Computed values

At the DD-r2SCANH level, CdSiO$_3$ (cadmium metasilicate) [#148] shows a calculated band gap of 5.18 eV. Measurements on CdSiO3 (P21/c) find a band gap of 5.1 eV (powder, 10 K, synchrotron UV-VUV luminescence excitation edge).
According to PBEsol+DMFT, a neutral vacancy on the Fe sublattice in iron bismuth oxide FeBiO$_4$ [#65] (24 atoms per supercell) has a largest lasting moment of a d shell in the paramagnet of 4.619 μB and a largest instantaneous moment of a d shell of 4.660 μB.
According to r2SCAN+rVV10, the (100) surface of Ni5Ga2Si [I4/mmm] (5.4 Å film) has a density of states within about 0.2 eV of the Fermi level of 0.775 states/eV per atom.
According to GGA-PBEsol, In5AlAs3Sb3 [Amm2] has a lattice constant a of 17.36 Å, a lattice constant b of 5.724 Å, a lattice constant c of 5.902 Å, a density of 6.747 g/cm³, a mean distance to the nearest neighbour of 2.792 Å and a shortest distance between two atoms of 2.702 Å.
At the GGA-PBEsol level, Ba$_4$SiCl$_4$(001) surface [#12] (9.7 Å thin film) shows an electron affinity of 2.40 eV.
At the rVV10 level, a neutral Ta antisite on the Mo site in titanium molybdenum tantalum sulfide TiMo$_2$TaS$_8$ [#187] (36 atoms per supercell) shows a density of states within about 0.4 eV of the Fermi level of 0.423 states/eV per atom.
At the r2SCAN-L level, Ti substituting for V in TaNb4VN6 [R3] (1 in 4) shows a density of states within about 0.4 eV of the Fermi level of 0.255 states/eV per atom.
At the HSE12s level, a neutral vacancy on the Al sublattice in intermetallic Fe$_5$GaAl$_2$ [#139] (32 atoms per supercell) shows a density of states within about 0.4 eV of the Fermi level of 0.279 states/eV per atom, a spin polarisation near the Fermi level of -24.60 %, a net spin moment of the cell of 54.01 μB and a largest spin moment on one atom of 3.156 μB.
According to HISS+SOC, a (010)-oriented surface of lead cadmium sulfide PbCd$_3$S$_4$ [#8] (10.5 Å thin film) has an ionization energy of 5.99 eV.
According to r²SCAN, a neutral vacancy on the Au sublattice in intermetallic AuCu$_3$ [#194] (24 atoms per supercell) has a density of states within about 0.4 eV of the Fermi level of 0.316 states/eV per atom.
At the r²SCAN level, a substitutional Ga impurity at the B site in lanthanum ruthenium indium boride LaRu$_2$In$_2$B [#123] (1-in-4 replacement) shows a density of states within about 0.4 eV of the Fermi level of 0.391 states/eV per atom.
According to r²SCAN, Sn substituting for Al in Mg2Al2Se5 [P-3m1] (1 in 8) (remark: doubtful: it includes the strain energy of another functional's geometry) has a substitution energy of 2.40 eV.
According to PET-OMat-S (machine-learned potential), intermetallic LaNi$_2$Ga [#194] (remark: without LO-TO splitting) has a highest zone-center phonon frequency of 234 cm-1.
According to MACE-MPA-0 (machine-learned potential), intermetallic ZnAuAg$_3$ [#8] has an elastic Debye temperature of 171.6 K.
At the r²SCAN level, a substitutional Se impurity at the N site (next to 1 P) in wurtzite-derived Zn$_2$PN$_3$ (1-in-18 replacement) shows a net spin moment of the cell of 1 μB and a largest spin moment on one atom of 0.123 μB.
At the LDA level, ZnCdSSe [#156] shows a calculated widest gap near the Fermi level of 0.467 eV and a calculated gap between filled and empty levels of 0.467 eV. As measured, Cd0.5Zn0.5S0.5Se0.5 (wurtzite, P63mc) has a band gap of 2.43 eV (film, 300 K, optical transmission).